At the r2SCAN meta-GGA level, CaPd2Sn (space group R-3m, rhombohedral) (+4.5% uniaxial strain along [1-100]) shows a mean atomic volume of 22 Å³ per atom.
According to r2SCAN meta-GGA, BaHgAsH (space group P4/nmm) (-0.5% biaxial strain in the (001) plane) has a mean atomic volume of 23 Å³ per atom.
At the r2SCAN meta-GGA level, TiSn3O8 (space group C222) shows a mean atomic volume of 13 Å³ per atom.
At the DFT (PBEsol) level, Sc3SeP2 (space group Immm, orthorhombic) shows a mean atomic volume of 19 Å³ per atom.
According to DFT (PBEsol), GeSi5N8 (space group F-43m, cubic) has a mean atomic volume of 9 Å³ per atom.
According to DFT (PBEsol), Au (space group Fm-3m) has a mean atomic volume of 17 Å³ per atom. Experimentally, it has a volume of 16.88 Å³/atom (293 K, diffraction).
According to r2SCAN+D3(BJ)-ATM, KCuO (space group Cmcm) has a mean atomic volume of 21 Å³ per atom. When KCuO (I-4m2) is measured, the volume is 19.82 Å³/atom (diffraction).
At the r2SCAN+SOC level, HfMoSi2C4 (space group P3m1, trigonal) (-2% biaxial strain in the (0001) plane) shows a mean atomic volume of 12 Å³ per atom.